{"formula": "AlBN2", "sg": "R3m", "xc": "DFT-LDA", "elastic tensor component C33 [GPa]": 701.4, "elastic tensor component C44 [GPa]": 124.7, "Poisson's ratio (Hill)": 0.264, "Vickers hardness HV from an empirical formula [GPa]": 22.39, "longitudinal wave speed cL in a polycrystal [km/s]": 11.66, "polycrystalline transverse sound velocity [km/s]": 6.609}
{"formula": "YSc2InN4", "sg": "I4/mmm", "xc": "DFT (PBEsol)", "elastic tensor component C33 [GPa]": 339.7, "elastic tensor component C44 [GPa]": 126.2, "Poisson's ratio (Hill)": 0.235, "longitudinal wave speed cL in a polycrystal [km/s]": 7.752, "polycrystalline transverse sound velocity [km/s]": 4.562, "elastic Debye temperature θD [K]": 650.6}
{"formula": "W3MoO8", "sg": "P-6m2", "xc": "rVV10", "elastic tensor component C33 [GPa]": 67.45, "elastic tensor component C44 [GPa]": 11.94, "Poisson's ratio (Hill)": 0.271}
{"formula": "tetragonal ordered In0.25Sc0.75N", "sg": "P4/mmm", "case": "on the lattice of YSc3N4", "xc": "DFT (PBE)", "elastic tensor component C33 [GPa]": 276.5, "elastic tensor component C44 [GPa]": 134.7, "Poisson's ratio (Hill)": 0.209, "longitudinal wave speed cL in a polycrystal [km/s]": 7.758, "polycrystalline transverse sound velocity [km/s]": 4.707, "elastic Debye temperature θD [K]": 668.8}
{"formula": "β-GaSe", "sg": "P63/mmc", "xc": "DFT-LDA", "elastic tensor component C33 [GPa]": 34.03, "elastic tensor component C44 [GPa]": 7.74, "Poisson's ratio (Hill)": 0.258}
{"formula": "wurtzite indium phosphide", "sg": "P63mc", "measured": "InP (F-43m): Poisson's ratio = 0.292 (isotropic average of measured elastic constants), transverse speed of sound = 3.08 km/s; InP (zincblende, F-43m): hardness = 520 kgf/mm², longitudinal speed of sound = 5.13 km/s (300 K)", "xc": "DFT (PBE)", "elastic tensor component C33 [GPa]": 120.2, "elastic tensor component C44 [GPa]": 25.94, "Poisson's ratio (Hill)": 0.278, "Vickers hardness HV from an empirical formula [GPa]": 4.692, "longitudinal wave speed cL in a polycrystal [km/s]": 4.695, "polycrystalline transverse sound velocity [km/s]": 2.605}
{"formula": "KLaZr2O6", "sg": "P4/mmm", "xc": "DFT (PBEsol)", "elastic tensor component C33 [GPa]": 348.4, "elastic tensor component C44 [GPa]": 68.27, "Poisson's ratio (Hill)": 0.279, "longitudinal wave speed cL in a polycrystal [km/s]": 7.201, "polycrystalline transverse sound velocity [km/s]": 3.986, "elastic Debye temperature θD [K]": 549.6}
{"formula": "CdI2-type hafnium disulfide", "xc": "rev-vdW-DF2", "elastic tensor component C33 [GPa]": 43.40, "elastic tensor component C44 [GPa]": 11.97, "Poisson's ratio (Hill)": 0.218}